{"formula": "LiIn₂RuO₆", "sg": "R3", "xc": "HSE06", "calculated band gap [eV]": 2.51}
{"formula": "Pb₂HgF₆", "sg": "Cmce", "xc": "GW (G0W0@r²SCAN)", "calculated band gap [eV]": 5.13}
{"formula": "NiAgZnBi2", "sg": "R3m", "xc": "r²SCAN+rVV10", "calculated band gap [eV]": 0.00}
{"formula": "Sc₃VO", "sg": "P4/mmm", "xc": "r2SCAN", "calculated band gap [eV]": 0.00}
{"formula": "Zr₃Ni₄Bi₄", "sg": "P-43m", "xc": "HSE06", "calculated band gap [eV]": 0.64}
{"formula": "CoAlB", "sg": "Pmmm", "xc": "r2SCAN", "calculated band gap [eV]": 0.00}
{"formula": "YPtTiTe₅", "sg": "Pmmn", "xc": "r²SCAN+rVV10", "calculated band gap [eV]": 0.00}
{"formula": "YIn₄N₅", "sg": "Cmc2₁", "xc": "r2SCAN", "calculated band gap [eV]": 0.89}
{"formula": "ThScAu2InSn", "sg": "P-4m2", "xc": "HSE06", "calculated band gap [eV]": 0.36}
{"formula": "Cu₄MgO₅", "sg": "C2/c", "xc": "r²SCANh", "calculated band gap [eV]": 2.47}
{"formula": "LaCoInO5", "sg": "C2/c", "xc": "r²SCAN+U", "calculated band gap [eV]": 1.71}
{"formula": "NaYFe₂C₄", "sg": "Amm2", "xc": "r2SCAN", "calculated band gap [eV]": 0.00}
{"formula": "V₂CrB₅", "sg": "Cmcm", "xc": "r2SCAN", "calculated band gap [eV]": 0.00}
{"formula": "La₁₂Cu₅AlSi₃S₂₈", "sg": "P3", "xc": "rev-vdW-DF2", "calculated band gap [eV]": 1.61}
{"formula": "ScZrPS6", "sg": "C2/c", "xc": "r²SCAN+rVV10", "calculated band gap [eV]": 1.68}
{"formula": "LiPt2ScO6", "sg": "Cmmm", "xc": "r2SCAN", "calculated band gap [eV]": 1.62}
{"formula": "KVO3", "sg": "Pbcm", "xc": "HSE06", "calculated band gap [eV]": 4.65, "experiment": "band gap 3.1 eV (powder, 295 K, diffuse reflectance)"}
{"formula": "chalcopyrite cadmium silicon phosphide", "xc": "GW (G0W0@HSE06)", "calculated band gap [eV]": 2.33, "experiment": "band gap 2.2 eV"}
{"formula": "ordered Sr₀.₅Ca₀.₅HfO₃", "sg": "Pmn2₁", "xc": "HSE06", "calculated band gap [eV]": 6.06}
{"formula": "trigonal Te", "sg": "P3121", "xc": "HSE06", "calculated band gap [eV]": 0.60, "experiment": "band gap 0.34 eV (crystalline Te)"}
{"formula": "AlBO3", "sg": "Cc", "xc": "HSE06", "calculated band gap [eV]": 8.04}
{"formula": "Fe₂InIrO₆", "sg": "P-3m1", "xc": "r2SCAN", "calculated band gap [eV]": 0.15}
{"formula": "Pt₃HgCd₂", "sg": "Cmmm", "xc": "r2SCAN", "calculated band gap [eV]": 0.00}
{"formula": "Ba₂Al₂Te₅", "sg": "Pbca", "xc": "r2SCAN", "calculated band gap [eV]": 2.06}